| formula | symmetry | case | theory | average volume per atom [Å^3/atom] | expt. |
|---|---|---|---|---|---|
| α-Ti | P63/mmc | - | r2SCAN | 17.3 | volume 17.66 Å³/atom (diffraction) |
| cubic PbCl₂ | Fm3̄m, no. 225 | uniaxial strain ε = +1.5% along [110] | r2SCAN | 28.7 | unstrained PbCl2 (Pnma): volume 25.91 Å³/atom (diffraction) |